| Compound | Symmetry | Case | Theory | Result | measured |
|---|---|---|---|---|---|
| Ni$_{3}$TeO$_{6}$ | Cc | - | r2SCAN+U | mass per unit volume 6.01 g/cm³ | - |
| Sb$_{2}$Te$_{2}$Se | R-3m | - | r2SCAN+D4 | E$_{form}$ -0.15 eV atom⁻¹ | - |
| LaNiSiH | I4$_{1}$md | - | PBE | cell volume per atom 15.6 Å3/atom | - |
| NaTiF$_{4}$ | Pbcn | - | r²SCAN | E$_{form}$ -3.47 eV atom⁻¹ | - |
| Th$_{7}$Rh$_{3}$ | P6$_{3}$mc | - | r²SCAN | cell volume per atom 27.3 Å3/atom | volume 27.40 Å³/atom (diffraction) |
| BaHgGeTe$_{4}$ | I-4 | - | r2SCAN+rVV10 | total magnetic moment per atom 0.00 Bohr magnetons per atom | - |
| Ti$_{2}$SiO$_{5}$ | I4$_{1}$/amd | gap: HSE06, wavelength: 589, thickness: 500 | r2SCAN with independent particles and HSE06's gap, at long wavelengths | n(0) (IPA) 2.21; static birefringence Δn (IPA) 0.299 | - |
| KCrBr$_{2}$F$_{2}$ | P-62m | - | r2SCAN+U | E$_{form}$ -2.22 eV atom⁻¹ | - |
| Cs$_{3}$BiO$_{4}$ | P-42$_{1}$c | - | PBE | cell volume per atom 28.0 Å3/atom | - |
| CsPdCl3 | P63/mmc | - | r2SCAN+rVV10 | total magnetic moment per atom 0.00 Bohr magnetons per atom | - |
| CuMgF$_{4}$ | I4$_{1}$md | - | r²SCAN | cell volume per atom 11.0 Å3/atom | - |
| Ti$_{2}$Ga | P6$_{3}$/mmc | - | PBE | G-modulus 62 GPa; Young's modulus of elasticity 160 GPa | - |
| cubic KCaF$_{3}$ | - | - | r²SCAN | G-modulus 28 GPa; Young's modulus of elasticity 72 GPa | - |
| SrCuSn$_{2}$ | Cmcm | - | PBE | mass per unit volume 6.17 g/cm³; decomposition energy (negative if stable) -11 meV atom⁻¹; cohesive energy (E$_{coh}$) 3.29 eV atom⁻¹; density of states at the Fermi energy 0.37 per eV per atom | - |
| MoMnP | Pnma | - | r²SCAN | site magnetic moment (max.) 2.59 μ_B; saturation magnetic polarisation J$_{s}$ 0.00 T; magnitude of the spin polarisation P at the Fermi energy 0.0 %; energy by which FM order is favored over the best competing order -68 meV per magnetic atom | - |
| K$_{8}$Ni$_{2}$Mo$_{3}$O$_{16}$ | C2 | - | r²SCAN | mass per unit volume 2.90 g/cm³; decomposition energy (negative if stable) 46 meV atom⁻¹; cohesive energy (E$_{coh}$) 4.68 eV atom⁻¹ | - |
| Na$_{2}$Pd$_{4}$As$_{2}$Cl | R-3m | - | r²SCAN | mass per unit volume 6.13 g/cm³; cohesive energy (E$_{coh}$) 3.58 eV atom⁻¹; density of states at the Fermi energy 0.352 per eV per atom | - |
| Sr$_{3}$Mn$_{2}$Ni$_{4}$As$_{6}$ | I4/mmm | - | r²SCAN | cell volume per atom 19.5 Å3/atom | - |
| NiIr$_{5}$P | P4/mmm | - | r²SCAN | cell volume per atom 14.0 Å3/atom | - |
| Li$_{2}$CeN$_{2}$ | P-3m1 | - | HSE06 | theoretical min. direct gap 2.80 eV | - |
| NaLiTe | Pnma | - | r²SCAN | E$_{form}$ -1.18 eV atom⁻¹ | - |
| Ni$_{2}$Mn$_{3}$O$_{8}$ | C2/m | - | HSE06 | theoretical band gap 3.00 eV | - |
| YRhGa | Pnma | - | r²SCAN | theoretical band gap 0.00 eV | - |
| Pt2BrCl3 | P1 | - | r2SCAN+D4 | cell volume per atom 24.2 Å3/atom | - |
| double perovskite WMnBa₂O₆ | - | - | HSE06 | cell volume per atom 13.8 Å3/atom | - |
| BaAgSb | P-6m2 | - | r²SCAN | total magnetic moment per atom 0.00 Bohr magnetons per atom | - |
| Lu$_{2}$InH | I-4m2 | - | r²SCAN | site magnetic moment (max.) 0.01 μ_B; saturation magnetic polarisation J$_{s}$ 0.03 T; magnitude of the spin polarisation P at the Fermi energy 18 % | - |
| Ca$_{2}$EuNi$_{3}$Si$_{3}$ | P-62m | - | PBE | cell volume per atom 19.6 Å3/atom | - |
| VCoPt | Imm2 | no spin | r²SCAN | G-modulus 88 GPa; Young's modulus of elasticity 237 GPa | - |
| VOCl | Pmmn | - | r2SCAN+U | E$_{form}$ -2.10 eV atom⁻¹ | formation enthalpy -607 kJ/mol (298.15 K) |
| KSnBi | P63mc | - | r2SCAN+rVV10 | cell volume per atom 37.8 Å3/atom | - |
| Li$_{2}$TiGeO$_{5}$ | Pmn2$_{1}$ | - | HSE06 | theoretical band gap 5.52 eV | - |